CrB-type NbB by PET-MAD-S 1.6 (machine-learned potential) → volume 11.5 Å³/atom; vs expt.: volume = 11.39 Å³/atom (diffraction)
PtNiGe$_2$ in Pm, under biaxial strain of +1.2% in the (100) plane by PET-OMat-S (machine-learned potential) → volume 15.5 Å³/atom
LuZrN2 in P4/mmm by AM05 → volume 12.3 Å³/atom
Co$_2$Zn$_2$GaSn in Amm2 by MACE-MPA-0 (machine-learned potential) → volume 16.1 Å³/atom
TiNi3 in I4/mmm by r²SCAN → volume 11.5 Å³/atom; vs expt.: TiNi3 (P63/mmc): volume = 11.67 Å³/atom (diffraction)
CuNb13O33 in C2/m, +3% biaxial strain in the (100) plane by r²SCAN → volume 14.7 Å³/atom; vs expt.: unstrained CuNb13O33 (C2/m): volume = 14.04 Å³/atom (294 K, diffraction)
In4Cd3 in R-3m, at 3 GPa by r²SCAN → volume 23.6 Å³/atom
BaSrNH in Cm, under biaxial strain of -2% in the (010) plane by PET-MAD-S 1.6+D3(BJ) (machine-learned potential) → volume 20.3 Å³/atom
Mo$_6$Co$_7$ in R$\bar{3}$m by PET-OMat-S (machine-learned potential) → volume 12.6 Å³/atom; vs expt.: volume = 12.90 Å³/atom (diffraction)
MgSc$_2$O in R$\bar{3}$m by BEEF-vdW → volume 17.5 Å³/atom
enargite-type Cu$_3$PSe$_4$ by GGA-PBEsol → volume 19.9 Å³/atom; vs expt.: volume = 20.39 Å³/atom (diffraction)
In$_3$PtAu$_2$ in P4/mmm by r²SCAN → volume 19.4 Å³/atom
Ni3AuCu2Sn2 in Amm2, +3% uniaxial strain along [001] by SevenNet-l3i5 (machine-learned potential) → volume 14.7 Å³/atom
LaCrN$_2$ in P3$_1$21 by MACE-MPA-0 (machine-learned potential) → volume 14.4 Å³/atom
Ni3SbI3 in Pm by optB88-vdW → volume 26.0 Å³/atom
C$_{18}$H$_{12}$N$_6$NiS$_4$ in P$\bar{1}$ by r2SCAN+D3(BJ) → volume 12.2 Å³/atom; vs expt.: volume = 12.39 Å³/atom (15 K, diffraction)
PuNTe in P4/nmm by r2SCAN+D3(BJ) → volume 19.2 Å³/atom
γ-TiAl in P4/mmm by PET-OMAD-S (machine-learned potential) → volume 15.8 Å³/atom
Cs$_2$InCrBr$_6$ in Fm$\bar{3}$m by r2SCAN50 (remark: not the ground state) → volume 35.2 Å³/atom
Al$_2$InGaSe$_2$S$_2$ in P1 by r2SCAN+D3(BJ) → volume 24.7 Å³/atom
BAl2Sb2As in P3m1 by r2SCAN-L → volume 24.2 Å³/atom
Hf2SiGeO8 in Pmma by SevenNet-0 (machine-learned potential) → volume 10.7 Å³/atom
TiW$_2$CrN$_4$ in P$\bar{6}$m2 by GGA-PBEsol → volume 9.5 Å³/atom
CuMoO4-III in P-1, -2% biaxial strain in the (001) plane by MACE-MPA-0 (machine-learned potential) → volume 11.5 Å³/atom; vs expt.: unstrained CuMoO4 (P-1): volume = 11.13 Å³/atom (diffraction)
TaCu in P21/m by r2SCAN+rVV10 → volume 14.6 Å³/atom
TiTaRe$_2$Mo$_2$ in Imm2, P = 20 GPa by GGA-PBEsol → volume 15.2 Å³/atom
MgZn$_2$O$_3$ in P$\bar{3}$m1 by r²SCAN → volume 9.6 Å³/atom
NaLi$_2$Rh$_3$S$_6$ in R$\bar{3}$ by MACE-MPA-0+D3(BJ) (machine-learned potential) → volume 16.0 Å³/atom
Zr$_4$MoGe$_3$ in I4/mcm by PET-MAD-S 1.6 (machine-learned potential) → volume 18.5 Å³/atom
Mg$_3$Hg$_2$STe$_4$ in R3m, [1$\bar{1}$00] axis strained uniaxially by +1% by PET-OMat-S (machine-learned potential) → volume 33.2 Å³/atom
Mn$_4$P$_3$ in C2/m, P = 9 GPa by r²SCAN → volume 11.9 Å³/atom
C$_2$I$_4$O$_2$Pt$_2$ in C2/c by optB88-vdW → volume 28.9 Å³/atom